DFT results

DFT-r2SCAN run on YTaO4 in Cmc21, +1.5% uniaxial strain along [001] finished: cell volume per atom = 13.2 Å3/atom [expt.: unstrained YTaO4 (P2/c): volume 12.21 Å³/atom (diffraction)]
WC run on AlB2P2Sb in P3m1 finished: theoretical band gap = 0.42 eV
HSE06+D3 run on Sn2TiZr2Se10 in P3m1, under uniaxial strain of -0.8% in the [1-100] direction finished: theoretical lowest direct bandgap = 0.982 eV, strain energy per atom = 0.213 meV atom⁻¹, uniaxial tensile stress (negative in compression) = -0.899 GPa
PBEsol+U run on Gd2CN2O2 in P-3m1, +1.5% (0001) biaxial strain finished: net magnetization = 2.00 μB/atom
DFT-r2SCAN run on Be5Hg3S7Se in P3m1 finished: E_form = -0.67 eV per atom
PBEsol+DMFT run on SrNiO3 in P63mc, -0.75% biaxial strain in the (11-20) plane finished: largest local d moment surviving at long times in the paramagnet = 0.014 Bohr magnetons, largest instantaneous d-shell magnetic moment = 1.176 Bohr magnetons
GAM run on Al2Ga2P3Sb in Cm finished: theoretical lowest direct bandgap = 0.839 eV
DFT-r2SCAN run on CoIrLaCa in Amm2 finished: DOS near EF (about ±0.2 eV) = 0.644 states/eV per atom, mean Fermi velocity ⟨vF⟩ = 2.580 10⁵ m/s, electron spin polarization in an energy window around EF = -32.36 %, largest atomic spin magnetic moment = 1.209 Bohr magnetons
DFT-r2SCAN run on IrMn in P4/mmm, +1.2% shear strain between [110] and [001] finished: net magnetization = 0.00 μB/atom
DFT-HSE06 run on BaMg2AsBi in P3m1 finished: cell parameter a = 4.677 Å, unit-cell edge length c = 8.014 Å, ρ = 5.138 g cm⁻³, average nearest-neighbour interatomic distance = 2.895 Å
DFT-PBEsol run on Ag2SiO3 (silver metasilicate) in P2_12_12_1, under uniaxial strain of -0.8% in the [010] direction finished: direction-averaged hole mass mh (harmonic mean) = 1.639 m_e, strain energy per atom = 0.127 meV atom⁻¹, uniaxial tensile stress (negative in compression) = -0.278 GPa
DFT-HSE06 run on Ag4SiCSe6 in Pm finished: theoretical band gap = 0.49 eV
v2-sregTM run on C32H30O8S2 in P-1, under 0.5 GPa pressure finished: direction-averaged hole mass mh (harmonic mean) = 5.522 m_e
MS2 run on Pd2Te in P6_3/mmc (remark: doubtful: it includes the strain energy of another functional's geometry) finished: E_form = -0.29 eV per atom
PET-MAD-S 1.6 (machine-learned potential) run on InLu3C in Pm-3m finished: lowest Γ-point phonon frequency excluding acoustic modes (imaginary reported as negative) = 92.27 1/cm
DFT-PBEsol run on Ni3Zn in I4/mmm finished: net magnetization = 0.23 μB/atom
rSCAN run on YAgO2 in R-3m finished: effective mass of electrons = 0.62 m_e
DFT-r2SCAN run on Si2CN4 in Aea2, (010) plane strained biaxially by -4.5%, remaining dimensions unchanged finished: effective mass of electrons = 0.72 m_e
RPA@r²SCAN run on ScKSSe in R3m (remark: doubtful: it includes the strain energy of another functional's geometry) finished: E_form = -1.97 eV per atom
WC run on LiAg2SbCl6 in R3 finished: cell volume per atom = 22.9 Å3/atom
revTPSS run on BiAg6AsO8 in R3 finished: DOS near EF (about ±0.4 eV) = 0.420 states/eV per atom
v2-sregTM run on Ni7Ir in Fm-3m, under uniaxial strain of +3% in the [001] direction finished: net magnetization = 0.65 μB/atom
DFT-PBEsol run on HgCu2SiSSe3 in Cm finished: lowest Γ-point phonon frequency excluding acoustic modes (imaginary reported as negative) = 34.11 1/cm, threshold energy for strong absorption (10 per micrometer) = 1.434 eV, optical reflectance for 589 nm light = 30.64 %, index of refraction n for 589 nm light = 3.216, extinction coefficient k at 589 nm = 0.879, index of refraction n for 193 nm light = 2.022
PET-OMat-S (machine-learned potential) run on MnCsOSe in P4/nmm (remark: not the ground state; without LO-TO splitting) finished: ω_max(Γ) = 276 1/cm